formula & space group & method & result & expt. \\
\hline
orthorhombic-I HfO2 & Pbca & DFT (r2SCAN) & lattice constant a 5.063 Å; lattice constant b 10.01 Å; lattice constant c 5.230 Å; density 10.55 g/cm³; mean distance to the nearest neighbour 2.076 Å & a = 5.06, b = 10.017, c = 5.228 Å (diffraction, on the paper's own axes); HfO2 (phase not stated): density = 10.2 g/cm³ \\
W4C2SiGe & P-6m2 & DFT (PBEsol) & lowest optical phonon at the zone centre (negative if imaginary) 57.55 cm⁻¹ & - \\